DFT results

r2SCAN predicts that RbBeBO3 (P-6) has a ΔE$_f$ of -2.6 eV/atom.
r2SCAN+rVV10 predicts that the (001) surface of Sr2HfZrSb2 (P-4m2) has a work function of 2.3 eV.
r2SCAN predicts that Hf5AlGe3 (P63/mcm) has a magnetization M of 0.0 Bohr magnetons per atom.
r2SCAN+rVV10 gives Rb2In2S5 (C2/c) a magnetization M of 0.0 Bohr magnetons per atom.
optB86b-vdW gives beta-GaS (P6$_3$/mmc) an atomic volume of 22 A^3/atom. In experiments on GaS (P63/mmc), the volume is 21.57 Å³/atom (diffraction).
r2SCAN predicts that cubic FeN (F-43m) has a net magnetization of 0.00 T and a lowest energy among non-FM spin configurations, referenced to FM of -261 meV per magnetic atom.
HSE06 gives CdGeS3 (Cc) a calculated minimum direct band gap of 2.85 eV.
r2SCAN+U predicts that trigonal KCuMn$_2$O$_6$ (P-31m) has an atomic volume of 14 A^3/atom.
r2SCAN (on a learned potential's structures, which DFT didn't relax again where its forces were small, with any size correction from that potential's own relaxations) predicts that spinel MgRh$_2$O$_4$ (Fd-3m) (ion: Mg, by: vacancy, directions: 1) has a magnesium vacancy migration energy of 0.41 eV.
r2SCAN+rVV10 predicts that chalcopyrite In$_{0.5}$Ga$_{0.5}$P has a magnetization M of 0.0 Bohr magnetons per atom.
a learned potential, on slabs that it relaxed and DFT didn't gives rhombohedral Hg$_2$Zr$_5$N$_4$ (R-3m) an average surface energy of the equilibrium crystal shape from slabs relaxed with a machine-learned potential rather than DFT of 1.58 J/m2, a surface area share of the dominant form in the equilibrium morphology (slabs relaxed by ML potential, not DFT) of 36 %, an equilibrium crystal shape (ECS) flatness (slabs relaxed by ML potential, not DFT) of 1.57, an elongation of the Wulff construction from slabs optimized with a machine learning interatomic potential but not with DFT of 1 and an ECS sphericity from MLFF-relaxed slabs without DFT relaxation of 0.86.
r2SCAN+rVV10 gives HgTeO2F4 (P-1) a magnetization M of 0.0 Bohr magnetons per atom.
r2SCAN predicts that the (112) surface of MgAu2 (I4/mmm) has an E$_{surf}$ of 0.9 J/m2.
the learned potential PET-MAD, at its own relaxed structure and not DFT's gives tetragonal Ba$_5$Au$_4$O (P4mm) an equilibrium volume predicted by a machine-learned interatomic potential of 30.98 A^3/atom, a ML-potential energy of formation for structures optimised with the same potential of -1.098 eV/atom and a ΔE$_{MLIP}$ vs. competing phases (all phases MLIP-relaxed) of 124 meV atom⁻¹.
r2SCAN predicts that Ti4VTe4 (I4/m) has a density ρ of 6.45 g cm⁻³, a decomposition energy ΔE$_d$ (compound minus competing phases) of -4 meV atom⁻¹, a cohesive energy of 4.34 eV/atom and a DOS at the Fermi level of 0.48 per eV per atom.
PBEsol predicts that Nb solute in Cu under −0.8 GPa at T = 560 °C (remark: positive pressure is hydrostatic tension) has an E$_b$(solute–vacancy) of 0.0912 eV, an Ω$_{rel}$ of the solute of 7.94 Å³ and an attempt frequency of 4.64 THz.